HSE06+D3 gives YOCl [P4/nmm] a calculated E_gap of 6.38 eV.
hybrid DFT (HSE06) gives ordered Hg0.5Zn0.5F2 [No. 88] a calculated E_gap of 4.05 eV.
r²SCAN+U predicts that CuF6NaNi [No. 163] has a calculated E_gap of 1.54 eV.
DFT (r2SCAN) predicts that C2LaNb [No. 194] has a calculated E_gap of 0.00 eV.
an optimally tuned hybrid with spin-orbit coupling predicts that Ca2HfO4 [No. 14] has a calculated E_gap of 6.99 eV.
DFT (r2SCAN) gives LiBO2 [Cc] a calculated E_gap of 8.94 eV. Measurements on LiBO2 (P21/c) find an optical gap of 7.56 eV (vacuum-UV transmission cutoff).
hybrid DFT (HSE06) predicts that K2PtRb2Se5 [No. 51] has a calculated E_gap of 1.91 eV.
r²SCAN+rVV10 predicts that K2NaTlBi2 [Ibam] has a calculated E_gap of 0.00 eV.
DFT-PBEsol gives CrH8Mg2 [No. 121] a calculated E_gap of 1.71 eV.
hybrid DFT (HSE06) predicts that Cs2F6KTl [No. 225] has a calculated E_gap of 5.88 eV.
DD-r²SCANH with spin-orbit coupling predicts that AsCsO3 [No. 20] has a calculated E_gap of 7.83 eV.
hybrid DFT (HSE06) gives KTl2BiF6 [Fm-3m] a calculated E_gap of 4.44 eV.
DFT (r2SCAN) predicts that HfMoSn4 [No. 22] has a calculated E_gap of 0.00 eV.
DFT (r2SCAN) predicts that CoNi4Th [No. 38] has a calculated E_gap of 0.00 eV.
DFT (r2SCAN) predicts that InMgSc [No. 156] has a calculated E_gap of 0.00 eV.
DFT-PBE gives Au4Tm [No. 87] (remark: 4f levels left out) a calculated E_gap of 0.00 eV.